K₂CaHfS₄ [P2/m, monoclinic] | PET-OMat-S (machine-learned potential) | volume per atom 25.0 Å³ per atom
L12 TiPt₃, at 4 GPa | DFT-r2SCAN | volume per atom 14.8 Å³ per atom; vs lab value: TiPt3 (Pm-3m) at ambient pressure: volume = 14.80 Å³/atom (diffraction)
Ru₂PtAl₃ [P2/m, monoclinic] | r²SCAN-L | volume per atom 13.6 Å³ per atom
Hf2GaN [P63/mmc] | r²SCAN+SOC | volume per atom 15.3 Å³ per atom
Ru2RhAl3 [Cmmm] | DFT-r2SCAN | volume per atom 13.2 Å³ per atom
KScTi₂O₆ [Imm2, orthorhombic] | r²SCAN-L | volume per atom 11.2 Å³ per atom
Cs3AgAuI [I4/mmm] | MS-PBEl | volume per atom 49.9 Å³ per atom
LiLuPdSn [F4̄3m, cubic] | r²SCAN+rVV10 | volume per atom 17.9 Å³ per atom
Sr4Te3 [R-3m], at 1.5 GPa | r²SCAN-L | volume per atom 39.0 Å³ per atom
LaCu₂Ge₂ [I4/mmm, tetragonal] | LDA+U | volume per atom 17.2 Å³ per atom
BeCd3S4 [P-43m], -0.5% biaxial strain in the (001) plane | BLYP+D3(BJ) | volume per atom 21.7 Å³ per atom
RbScS2 [P63/mmc] | DFT-HSE06 | volume per atom 24.3 Å³ per atom; vs lab value: RbScS2 (R-3m): volume = 23.98 Å³/atom (293 K, diffraction)
Hf₄Se₄TeS₃ [P3m1, trigonal] | r²SCAN+D3(BJ) | volume per atom 25.3 Å³ per atom
MnSn4 [Fmmm] | DFT-PBEsol | volume per atom 23.8 Å³ per atom
LaAlH₆ [Fm3̄m, cubic] | AM05 | volume per atom 16.1 Å³ per atom
YRhC2 [Amm2] | DFT (LDA) | volume per atom 12.7 Å³ per atom
CaSnTe₂ [R3̄m, rhombohedral] | DFT-PBEsol | volume per atom 31.6 Å³ per atom
Ba₂AuBi [Fm3̄m, cubic] | DFT (LDA) | volume per atom 33.4 Å³ per atom
LiGeNO [R3m, rhombohedral] | DFT-r2SCAN | volume per atom 10.7 Å³ per atom
TiAlC [P4/nmm, tetragonal] | PET-MAD-S 1.6 (machine-learned potential) | volume per atom 12.1 Å³ per atom
Mn3Pd2 [P4/mmm] | DFT-r2SCAN (remark: not the ground state; doubtful: it relaxed to a cell whose proportions differ from the given one's by over 8%) | volume per atom 15.2 Å³ per atom
Ti₂ZnGe₃ [Amm2, orthorhombic], -2% biaxial strain in the (100) plane | HSE12s | volume per atom 15.1 Å³ per atom
SrLaIr [P3m1, trigonal] | vdW-DF-C09 | volume per atom 32.7 Å³ per atom
Al4NP2As [Pmm2] | DFT-r2SCAN | volume per atom 17.9 Å³ per atom
SiTeH₂ [Cm, monoclinic] | SCAN+rVV10 (remark: doubtful: it relaxed to a cell whose proportions differ from the given one's by over 8%) | volume per atom 23.9 Å³ per atom
ScAl₂N₃ [P3m1, trigonal], at 12 GPa | PET-MAD-S 1.6+D3(BJ) (machine-learned potential) | volume per atom 10.9 Å³ per atom
PtGeSi [Imm2, orthorhombic] | DFT-HSE06 | volume per atom 16.2 Å³ per atom
CaSnO₃ (calcium tin oxide) [Cmcm, orthorhombic] | PET-OMAD-S (machine-learned potential) | volume per atom 12.1 Å³ per atom; vs lab value: CaSnO3 (Pm-3m): volume = 10.97 Å³/atom (diffraction)
Al₄CoNi [P2/m, monoclinic] | PET-OMat-S (machine-learned potential) | volume per atom 13.1 Å³ per atom
MgV₂O₆ (magnesium metavanadate) [C2/m, monoclinic] | PET-OMat-S (machine-learned potential) | volume per atom 13.8 Å³ per atom; vs lab value: volume = 11.28 Å³/atom (diffraction)
Cu₂Ag₂SnSb [P4mm, tetragonal] | r²SCAN+rVV10 | volume per atom 17.9 Å³ per atom
α-mercuric sulfide | rVV10 | volume per atom 25.1 Å³ per atom; vs lab value: volume = 23.55 Å³/atom (diffraction)